inverse perovskite Pr3InN: theory against experiment

### Volume
| source | value | notes |
|---|---|---|
| PBE | 26.42 Å³/atom | calculated |
| r2SCAN | 26.23 Å³/atom | calculated |
| r2SCAN+rVV10 | 25.92 Å³/atom | calculated |
| expt. | 25.14 Å³/atom | diffraction |